Computed values

Mo₂Rh₅Pt (space group No. 38) was studied in r²SCAN, where its electric field gradient V_zz at Pt equals 2.09 ×10²¹ V/m² and its η of the EFG at Pt equals 0.92. Holes in SrCa₂PN (space group No. 123) was studied in HSE06 with spin–orbit coupling, where its thermopower at 900 K for a doping level of 1e+18 cm⁻³ equals 579 uV/K, its thermopower at 900 K for a doping level of 1e+19 cm⁻³ equals 386 uV/K, its thermopower at 900 K for a doping level of 1e+20 cm⁻³ equals 214 uV/K and its thermopower at 900 K for a doping level of 1e+21 cm⁻³ equals 91 uV/K. Ho on La's site in LaZnSbO (space group P4/nmm) (in the growth that favours it most) was studied in r2SCAN with HSE06 band edges, where its midgap formation energy equals 0.25 eV. Within r²SCAN, the Mössbauer hyperfine parameters of 237Np in rock-salt neptunium mononitride is found to have a δ(Np) relative to NpAl₂ of 3 mm/s. Within r2SCAN+rVV10 shifted to the HSE06 gap, FeVSe3 (space group P21) is found to have a calculated onset energy in excess of the band gap E_g of 0.06 eV, an energy at which direct absorption first reaches 10 per micrometre of 1.59 eV, a 589 nm absorption coefficient due to k-conserving transitions of 23 per μm and a limiting efficiency of a 0.5-micrometre-thick solar cell based on the direct absorption spectrum of 30.1 %. Within r²SCAN, Ba3P4O13 (space group P-1) (at 300 K) is found to have a lattice thermal conductivity κ_L in the a direction of 0.73 W/mK and a lattice thermal conductivity along the c axis of 0.84 W/mK. CB electrons in CaIrIn₄ (space group No. 51) was studied in HSE06 with spin–orbit coupling, where its thermopower at room temperature for a doping level of 1e+18 cm⁻³ equals 2 uV/K, its thermopower at room temperature for a doping level of 1e+19 cm⁻³ equals 2 uV/K and its thermopower at room temperature for a doping level of 1e+20 cm⁻³ equals 2 uV/K. Within HSE06 with spin–orbit coupling, CB electrons in Rb₂Si₂O₅ (rubidium disilicate) (space group No. 15) is found to have a peak thermoelectric power factor per relaxation time at 600 K of 8.0 ×10¹⁰ W/(m K² s). La2Mg4CoRh (space group Amm2) was studied in r2SCAN with spin–orbit coupling, where its Rh orbital moment for magnetization along the b axis equals 0.005 μ_B and its m_L(Rh) with spins along the a direction equals 0.005 μ_B. Ca2Pt2Zn (space group C2/c) was studied in r²SCAN, where its electric field gradient V_zz at Pt equals -37.3 ×10²¹ V/m² and its η of the EFG at Pt equals 0.65. Within r2SCAN with spin–orbit coupling, TiMoCo₆ (space group No. 25) is found to have a m_L(Mo) with spins along the a direction of 0.002 μ_B and a Mo orbital moment for magnetization along the b axis of 0.002 μ_B. Within r2SCAN+U shifted to the HSE06 gap, Ag5Cr2F12 (space group C2/m) is found to have a 589 nm absorption coefficient due to k-conserving transitions of 13 per μm. Holes in CaNiF6 (space group R-3) was studied in HSE06 with spin–orbit coupling (remark: The holes are so heavy that they may hop rather than move in bands, which the calculation assumes), where its thermopower at 900 K for a doping level of 1e+18 cm⁻³ equals 913 uV/K, its thermopower at 900 K for a doping level of 1e+19 cm⁻³ equals 714 uV/K, its thermopower at 900 K for a doping level of 1e+20 cm⁻³ equals 516 uV/K and its thermopower at 900 K for a doping level of 1e+21 cm⁻³ equals 317 uV/K. Experiment gives AgCuS (room-temperature orthorhombic (beta), Cmc21) a band gap of 1.25 eV (powder, 300 K, diffuse reflectance). Within GW (G0W0@r2SCAN), AgCuS (copper silver sulfide) (space group No. 63) is found to have a calculated band gap of 0.88 eV. amorphous Sb33Se67 was studied in r2SCAN+rVV10 (remark: this method failed its lab check; its conductivities tend to be low), where its k_AF (T = 600 K) equals 0.155 W/mK. MnFe₃Si₄ (space group No. 146) was studied in r2SCAN with spin–orbit coupling, where its magnetocrystalline anisotropy energy per unit volume equals 0.27 MJ/m³, its MCA energy equals 0.037 meV per magnetic atom, its magnetic anisotropy field H_K equals 0.99 T, its hardness parameter κ equals 0.86 and its upper limit of the energy product equals 91 kJ/m³. Within r2SCAN with spin–orbit coupling, BaRhIrCu (space group No. 160) is found to have a μ_orb of Ba (spins ∥ c) of 0.000 μ_B, a μ_orb of Rh (spins ∥ c) of 0.046 μ_B, a μ_orb of Ir (spins ∥ c) of 0.079 μ_B and a m_L(Ba) with spins along the a direction of -0.003 μ_B. Sr3P2 (space group Ia-3) (at 300 K) was studied in r2SCAN+rVV10, where its frequency at 50% cumulative lattice thermal conductivity equals 28 cm⁻¹. Within r²SCAN, RhPt₃In (space group No. 63) is found to have an electric field gradient V_zz at Rh of -1.47 ×10²¹ V/m². Within r2SCAN+rVV10, Ba₂InAlSe₅ (space group No. 36) is found to have a square root of the per-axis mean-square displacement (MSD) of Ba at 0 K of 0.041 Å, a square root of the per-axis mean-square displacement (MSD) of In at 0 K of 0.044 Å, a square root of the per-axis mean-square displacement (MSD) of Al at 0 K of 0.054 Å and a square root of the per-axis mean-square displacement (MSD) of Se at 0 K of 0.046 Å. 413 MAX phase AlTi₄N₃ was studied in r2SCAN with spin–orbit coupling (remark: The undoped crystal's own electrons and holes change the coefficient by 10 μV/K or more up to 10²¹ per cm³ at 300 K, up to 10²¹ at 600 K and up to 10²¹ at 900 K, and the second set's often at heavier doping and lower temperature too. Those values, of which some even have their sign reversed, hang on the overlap, and on giving electrons and holes the same relaxation time. r2SCAN can close a real gap. HSE06 gives these bands no gap), where its undoped electrical conductivity over relaxation time along the c axis at room temperature equals 62 ×10¹⁸ per Ω m s, its undoped electrical conductivity over relaxation time along the c axis at 600 K equals 66 ×10¹⁸ per Ω m s and its undoped electrical conductivity over relaxation time along the c axis at 900 K equals 71 ×10¹⁸ per Ω m s. The 197Au Mössbauer spectrum of BaMg3Au (space group P21/m) was studied in r²SCAN, where its quadrupole splitting (QS) at the Au site equals 2.60 mm/s, its electric field gradient V_zz at Au equals 21.6 ×10²¹ V/m² and its η of the EFG at Au equals 0.94. Zr₂IrIn (space group No. 123) was studied in r²SCAN, where its magnitude of the Ir quadrupole coupling constant equals 285 MHz and its highest nuclear quadrupole resonance frequency of iridium equals 142 MHz. Within r²SCAN, TaNi₂Pt (space group No. 63) is found to have an electric field gradient V_zz at Pt of 8.03 ×10²¹ V/m² and a η of the EFG at Pt of 0.02.